Calculated properties

With DFT-LDA, we obtain for ordered Cd0.5Zn0.5O (P3m1, no. 156) an elastic stiffness coefficient c44 of 17.69 GPa, a Poisson's ratio (Hill) of 0.410, a longitudinal sound speed in the polycrystalline material of 4.987 km/s, a transverse elastic wave velocity in the polycrystal of 1.949 km/s and an elastic Debye temperature θ_D of 276.2 K.

With DFT (PBE), we obtain for ordered Hf0.5Zr0.5N (Pmmn, no. 59) a formation energy per atom of -1.7 eV/atom.

Calculations on 211 MAX phase AlCZr2 with DFT-LDA yield an average DOS within approximately ±0.4 eV of the Fermi level of 0.413 states/eV per atom.

Calculations on a tin dopant on an aluminum site in AlCuGe2P4 (I-4, no. 82) (1/4 substitution) with DFT (PBE) yield an energy of substitution of 1.8 eV.

With DFT (PBE), we obtain for a neutral Al vacancy in In3AlP3Sb (Amm2) (32-atom cell) a net spin magnetization integrated over the cell of 0.938 μ_B and a largest on-site spin moment of 0.070 μ_B.

Calculations on Al3As2P (Cmc2_1, no. 36) with GFN1-xTB (tight binding) yield a V/N of 21 Å3/atom.

Calculations on LiBiBa6N2 (P-6m2) with HSE06 hybrid DFT yield a calculated bandgap of 0.0 eV.

Calculations on a sheet of alpha-PtO2 (P-3m1) (4 layers) with r2SCAN+D3(BJ) yield an E_vac − E_CBM of 5.6 eV.

Calculations on the (010) surface of Si2N2O (Cmc21) (11.1 Å film) with DFT (PBEsol) yield an IP of 6.6 eV.

With DFT (PBEsol), we obtain for BaSr3Sn4O12 (Pmm2) a formation energy per atom of -2.3 eV/atom.

Calculations on the (110) surface of rock-salt CsF (Fm-3m) (8.4 Å film) with DFT-LDA yield an IP of 5.5 eV.

With DFT-LDA, we obtain for a (100) slab of ordered InP0.4As0.4Sb0.2 (I-4m2, no. 119) (8.6 Å slab) a calculated smallest direct gap of 0.666 eV.

Calculations on a sheet of PbSnS2 (P21/m) (3 layers) with HSE06 hybrid DFT (remark: doubtful) yield an IP of 4.9 eV.

Calculations on Co2MnNi (Pmm2, no. 25) with r2SCAN+rVV10 yield a magnetic moment of 1.9 μB/atom.

With HSE06 hybrid DFT, we obtain for neutral antisite lithium on the titanium sublattice in Li5P3Ti (P-1, no. 2) (calculated in a cell of 36 atoms) a calculated largest eigenvalue gap in the neighborhood of the Fermi level of 1.260 eV and a calculated E_LUMO − E_HOMO of 0.000 eV.

Calculations on a (111) film of Co (about 8 Å thick, with Pt for the outermost Co) with DFT (PBEsol) yield a magnetic moment of 1.0 μB/atom.

With SevenNet-0 (machine-learned potential), we obtain for a (11-20) slab of NiAs-type IrSn (6.1 Å slab) a surface energy σ of 1.3 J m-2.

With HSE06@PBE, we obtain for PbBr2 (P63mc) a calculated bandgap of 3.3 eV. Experiment gives PbBr2 (Pnma) a band gap of 4.23 eV (from exciton spectrum).

Calculations on BrCrS (Pmmn, no. 59) with MS2 yield a calculated bandgap of 1.4 eV. In experiments on it, the band gap is 1.5 eV (single crystal, direct, approximate value).

With HSE06@PBE, we obtain for the (10-10) surface of wurtzite AlAs (P63mc) (10.5 Å film) an IP of 5.7 eV. Experimentally, AlAs (F-43m) has an ionisation energy of 6 eV.

Calculations on a (001) slab of β-Sn (I4_1/amd, no. 141) (6.3 Å slab) with r2SCAN+rVV10 (remark: doubtful) yield a work function Φ of 4.2 eV. Measurements on Sn (β, tetragonal, I41/amd) find a work function of 4.38 eV (photoelectric).

Calculations on a (11-20) slab of PtSeTe (P3m1, no. 156) (7.8 Å slab) with PW91 yield an average DOS within approximately ±0.2 eV of the Fermi level of 0.657 states/eV per atom.

With PET-OMat-S+D3(BJ) (machine-learned potential), we obtain for CsKSe3 (Cm) a Voigt–Reuss–Hill shear modulus of 7.43 GPa, a Young's modulus (Voigt–Reuss–Hill average) of 19.17 GPa, an ω_max(Γ) of the simulation cell of 238.1 1/cm, a Poisson's ratio (Hill) of 0.291, a longitudinal sound speed in the polycrystalline material of 2.501 km/s and a transverse elastic wave velocity in the polycrystal of 1.359 km/s.

With PET-OMat-S (machine-learned potential), we obtain for AlB2-type B2Ti a V/N of 9 Å3/atom. Measurements on B2Ti (P6/mmm) find a volume of 8.55 Å³/atom (diffraction).

Calculations on MgZn4CdO6 (P3m1) with MACE-MPA-0 (machine-learned potential) yield a formation energy per atom of -1.7 eV/atom.

Calculations on an antimony dopant on a niobium site (next to 2 C and 4 N) in CN2Nb2W (Amm2, no. 38) (1/10 substitution) with SevenNet-l3i5 (machine-learned potential) yield an energy of substitution of 4.6 eV.

With DFT-LDA, we obtain for a 2D sheet of α-GeS (2 monolayers) an IP of 5.1 eV. As measured, GeS (orthorhombic layered, Pnma) has an ionisation energy of 5.74 eV (XPS).

Calculations on CdTe with rSCAN yield a calculated largest eigenvalue gap in the neighborhood of the Fermi level of 1.316 eV and a calculated E_LUMO − E_HOMO of 1.316 eV. As measured, it has a band gap of 1.44 eV (cubic, direct).

Calculations on a 2D sheet of NbSTe3W with DFT (PBEsol) (remark: doubtful) yield an average DOS within approximately ±0.4 eV of the Fermi level of 0.570 states/eV per atom.

With r2SCAN meta-GGA, we obtain for a neutral S-on-Te antisite in Zn2STe (R3m) (28-atom cell) a mean outward displacement of first-shell atoms from the defect site of -0.218 Å and a greatest distance moved by any host atom of 0.226 Å.

With PET-MAD-S 1.6 (machine-learned potential), we obtain for the (100) surface of InGaN2 (Pmn21) (6.7 Å film) a surface energy σ of 1.5 J m-2.

With DFT-LDA, we obtain for a 2D sheet of BiSbTe3 (R3m, no. 160) (2 monolayers) (remark: doubtful) an E_vac − E_CBM of 4.7 eV.